formula & space group & system & expt. & functional & computed band gap [eV] \\
\hline
hcp rhodium metal & - & uniaxially strained by +1.6% along [11$\bar{2}$0] & unstrained Rh (Fm-3m): band gap = 0 eV (a metal, no gap) & SCAN & 0.00 \\
rock-salt HfC & Fm-3m & +1.5% uniaxial strain along [001], other dimensions held & - & PBE+SOC & 0.00 \\
Nb$_3$Hf$_3$C$_4$ & P3m1, trigonal & under an applied pressure of 2.5 GPa & - & r2SCAN meta-GGA & 0.00 \\
AlGa$_2$As$_3$ & R3, rhombohedral & - & - & HSE06@PBE & 1.16 \\
SrFe2P4O14 & P-1 & spins ferromagnetic & - & PBEsol0 & 4.45 \\
Mg6S3SeTe2 & P3m1 & - & - & DFT (PBE) & 1.39 \\
PdFe$_7$B$_4$ & Amm2, orthorhombic & under an applied pressure of 2.5 GPa & - & r2SCAN meta-GGA & 0.00 \\
VLiF$_3$ & R$\bar{3}$, rhombohedral & under biaxial strain of -4.5% in the (0001) plane & - & WC & 2.11 \\